According to diffusion Monte Carlo on cohesion (with LDA's fixed nodes, against r²SCAN), cubic ZrCa₆O₈ (Fm3̄m) has a ΔE_coh (DMC − DFT) of -0.19 eV/atom.
According to HSE06+D3, trigonal Bi₂Ge₂Se₅ (P3̄m1) has a formation energy from the elements of -0.3 eV/atom.
According to GW (G0W0@HSE06), monoclinic AlBiS₃ (P2₁/m) has a theoretical band gap of 2.3 eV.
According to r²SCAN+U, rhombohedral Ni₄BaO₈ (R3̄m) has a formation energy from the elements of -1.2 eV/atom.
According to DFT (r2SCAN), hexagonal CoMnGe (P6₃mc) has a formation energy from the elements of -0.2 eV/atom.
According to DFT (r2SCAN), the (10-11) surface of TlY4S3 (P63/mmc) has a γ_surf of 0.9 J/m^2.
At the DFT (r2SCAN) level, spinel ZnFe2O4 (Fd-3m) (remark: not an altermagnet) shows a current spin polarization along the optimal direction of 0.00 %, a largest altermagnetic band splitting of 0.00 eV and a mean altermagnetic spin-splitting energy ⟨ΔE⟩ of 0.000 eV.
At the r²SCAN+rVV10 level, the (110) surface of RhPS (P213) shows a γ_surf of 2.1 J/m^2.
According to DFT (r2SCAN), Heusler MnFe₂Si has a density of 7.49 g/cm³, a signed distance to the hull of all other phases (positive above) of 85 meV atom⁻¹, an atomisation energy per atom of 4.49 eV/atom and a density of states at the Fermi level of 0.58 per eV per atom.
At the DFT (r2SCAN) level, the (131) surface of SrLaAu3 (Cmcm) shows a γ_surf of 0.7 J/m^2.
According to r²SCAN+rVV10, orthorhombic CrGdB₄ (Pbam) (remark: the magnetic order is undecided) has a magnetization M of 0.0 μ_B/atom.
At the r²SCAN+U level, monoclinic Cr₃Al₃Li₄Sb₂O₁₆ (Cm) shows a G of 99 GPa and a modulus of elasticity of 249 GPa.
According to DFT (r2SCAN), CuAlSeS (Cc) has a formation energy from the elements of -0.9 eV/atom.
According to DFT (r2SCAN), monoclinic ScCa₂SbO₆ (P2₁/c) has a G of 95 GPa and a modulus of elasticity of 239 GPa.
At the r²SCAN+rVV10 level, tetragonal ZnCd₃Te₄ (I4̄2m) shows a bulk elastic modulus of 45 GPa.
According to r²SCAN+rVV10, alpha-quartz SiO2 (P3221) has a G of 45 GPa and a modulus of elasticity of 100 GPa. Experiment gives it a shear modulus of 45 GPa (quartz) and a Young's modulus of 95.6 GPa (single crystal, Hill average of measured single-crystal constants).
According to DFT (r2SCAN), a tetragonal In₂Ba₃O₅F₂(001) slab (I4/mmm) has a γ_surf of 0.3 J/m^2.
At the DFT (r2SCAN) level, 4H-SiC shows a G of 202 GPa and a modulus of elasticity of 468 GPa. Measurements on it find a Young's modulus of 440 GPa (mixed 4H and 6H, ceramic, 1 wt% C added, 0.22 wt% O in powder, mainly 6H). Measurements on SiC (α, P63mc) find a shear modulus of 191 GPa (polycrystal, dynamic resonance).
According to r²SCAN+rVV10, MgS (F-43m) has a theoretical band gap of 4.1 eV.
According to hybrid DFT (HSE06), triclinic Al₂Fe₃Si₃ (P1̄) has a theoretical E_g (direct) of 1.16 eV. Experiment gives it a band gap of 0.18 eV (polycrystal, Arrhenius plot of resistivity).
At the DFT (r2SCAN) level, CsBeScSe3 (Cmcm) shows a G of 21 GPa and a modulus of elasticity of 51 GPa.
According to DFT (r2SCAN), a cubic Mo₃W(210) slab (Fm3̄m) has a γ_surf of 3.5 J/m^2.
At the hybrid DFT (HSE06) level, tetragonal Th₂N₂Te (I4/mmm) shows a theoretical band gap of 2.4 eV.
At the hybrid DFT (HSE06) level, orthorhombic Mn₃Ba₄O₁₀ (Cmce) shows a HSE06 mean altermagnetic band splitting of 0.007 eV.